CoBe3 (space group Fm-3m) by r²SCAN+rVV10 (remark: the magnetic order is undecided) => maximum local magnetic moment 0.26 μ_B, μ0M 0.00 T, magnitude of the spin polarization at the Fermi level 0.00 %, energy by which FM order is favored over the best competing order -1 meV per magnetic atom
Fe7GaAl4 (space group Cm) by r²SCAN (remark: the magnetic order is undecided) => maximum local magnetic moment 2.80 μ_B, μ0M 0.00 T, magnitude of the spin polarization at the Fermi level 0.00 %, energy by which FM order is favored over the best competing order -2 meV per magnetic atom
NiGeTeO6 (space group P312) by r²SCAN+U => maximum local magnetic moment 1.76 μ_B, μ0M 0.00 T, energy by which FM order is favored over the best competing order -6 meV per magnetic atom
KGdThTe6 (space group Amm2) by r²SCAN => maximum local magnetic moment 7.06 μ_B, μ0M 0.00 T, energy by which FM order is favored over the best competing order -1 meV per magnetic atom
Tm2FeAl3 (space group P63/mmc) by r²SCAN (remark: 4f moments left out) => maximum local magnetic moment 2.67 μ_B, μ0M 0.00 T, magnitude of the spin polarization at the Fermi level 0.00 %, energy by which FM order is favored over the best competing order -64 meV per magnetic atom
TbCr2Si2C (space group P4/mmm) by r²SCAN (remark: 4f moments left out) => maximum local magnetic moment 1.36 μ_B, μ0M 0.00 T, magnitude of the spin polarization at the Fermi level 0.00 %, energy by which FM order is favored over the best competing order -17 meV per magnetic atom
theta-iron carbide by r²SCAN => maximum local magnetic moment 2.45 μ_B, μ0M 2.11 T, magnitude of the spin polarization at the Fermi level 42 %, energy by which FM order is favored over the best competing order 130 meV per magnetic atom [measured: saturation magnetisation 1.24 T (cementite)]
Co3InSn2 (space group P6/mmm) by r²SCAN => maximum local magnetic moment 1.21 μ_B, μ0M 0.00 T, magnitude of the spin polarization at the Fermi level 0.00 %, energy by which FM order is favored over the best competing order -32 meV per magnetic atom
MnFeGa (space group P63/mmc) by r²SCAN => maximum local magnetic moment 3.49 μ_B, μ0M 1.746 T, magnitude of the spin polarization at the Fermi level 70 %, energy by which FM order is favored over the best competing order 29 meV per magnetic atom
Sc2MoAl3 (space group R-3m) by r²SCAN (remark: the magnetic order is undecided) => maximum local magnetic moment 0.21 μ_B, μ0M 0.00 T, magnitude of the spin polarization at the Fermi level 0.00 %, energy by which FM order is favored over the best competing order -2 meV per magnetic atom
Sc3MgIn2 (space group C2/m) by r²SCAN => maximum local magnetic moment 0.29 μ_B, μ0M 0.00 T, magnitude of the spin polarization at the Fermi level 0.00 %, energy by which FM order is favored over the best competing order -5 meV per magnetic atom
Sr2Cu3O5 (space group Cmmm) by r²SCAN+rVV10 => maximum local magnetic moment 0.50 μ_B, μ0M 0.00 T
FeAlSi (space group I4mm) by r²SCAN (remark: the magnetic order is undecided) => maximum local magnetic moment 1.31 μ_B, μ0M 0.00 T, magnitude of the spin polarization at the Fermi level 0.00 %, energy by which FM order is favored over the best competing order -4 meV per magnetic atom
Ni2MnTe3 (space group P6_3/mmc) by r²SCAN => maximum local magnetic moment 4.22 μ_B, μ0M 0.00 T, magnitude of the spin polarization at the Fermi level 0.00 %, energy by which FM order is favored over the best competing order -44 meV per magnetic atom
CrGe2 (space group I4/mmm) by r²SCAN => maximum local magnetic moment 2.93 μ_B, μ0M 0.00 T, magnitude of the spin polarization at the Fermi level 0.00 %, energy by which FM order is favored over the best competing order -16 meV per magnetic atom
GdCuAs2 (space group P4/nmm) by r²SCAN => maximum local magnetic moment 7.04 μ_B, μ0M 0.00 T, magnitude of the spin polarization at the Fermi level 0.00 %, energy by which FM order is favored over the best competing order -4 meV per magnetic atom
Sc6Pd7Al16 (space group Fm-3m) by r²SCAN (remark: the magnetic order is undecided) => maximum local magnetic moment 0.28 μ_B, μ0M 0.08 T, magnitude of the spin polarization at the Fermi level 12 %, energy by which FM order is favored over the best competing order 0.0 meV per magnetic atom
MnAl3 (space group P6_3/mmc) by r²SCAN => maximum local magnetic moment 2.77 μ_B, μ0M 0.48 T, magnitude of the spin polarization at the Fermi level 23 %, energy by which FM order is favored over the best competing order 4 meV per magnetic atom
Fe8Co2Ga (space group C2/m) by r²SCAN => maximum local magnetic moment 2.84 μ_B, μ0M 2.243 T, magnitude of the spin polarization at the Fermi level 32 %, energy by which FM order is favored over the best competing order 78 meV per magnetic atom
Fe3Ge (space group Fm-3m) by r²SCAN => maximum local magnetic moment 2.71 μ_B, μ0M 1.758 T, magnitude of the spin polarization at the Fermi level 47 %, energy by which FM order is favored over the best competing order 96 meV per magnetic atom [measured: saturation moment per atom 1.323 μB (saturation magnetisation); Fe3Ge (Pm-3m): ordered moment 2.2 μB (for Fe, magnetization and Mossbauer spectroscopy)]
La2Ni4ZnGe3 (space group P4mm) by r²SCAN (remark: the magnetic order is undecided) => maximum local magnetic moment 0.40 μ_B, μ0M 0.06 T, magnitude of the spin polarization at the Fermi level 13 %, energy by which FM order is favored over the best competing order 0.0 meV per magnetic atom
USc5C5 (space group C2/m) by r²SCAN (remark: the magnetic order is undecided) => maximum local magnetic moment 0.11 μ_B, μ0M 0.07 T, magnitude of the spin polarization at the Fermi level 13 %
Ca3Hg (space group Pnma) by r²SCAN (remark: the magnetic order is undecided) => maximum local magnetic moment 0.11 μ_B, μ0M 0.00 T, magnitude of the spin polarization at the Fermi level 52 %
Co3C (space group Pnma) by r²SCAN => maximum local magnetic moment 1.38 μ_B, μ0M 1.27 T, magnitude of the spin polarization at the Fermi level 60 %, energy by which FM order is favored over the best competing order 43 meV per magnetic atom
TiNi4P2 (space group P42/mnm) by r²SCAN (remark: the magnetic order is undecided) => maximum local magnetic moment 0.29 μ_B, μ0M 0.10 T, magnitude of the spin polarization at the Fermi level 0.00 %, energy by which FM order is favored over the best competing order 2 meV per magnetic atom
Li2Sr3Sn2 (space group Immm) by r²SCAN (remark: the magnetic order is undecided) => maximum local magnetic moment 0.02 μ_B, μ0M 0.02 T, magnitude of the spin polarization at the Fermi level 24 %
Mn2Ga3 (space group P4/m) by r²SCAN => maximum local magnetic moment 3.43 μ_B, μ0M 0.00 T, magnitude of the spin polarization at the Fermi level 0.00 %, energy by which FM order is favored over the best competing order -84 meV per magnetic atom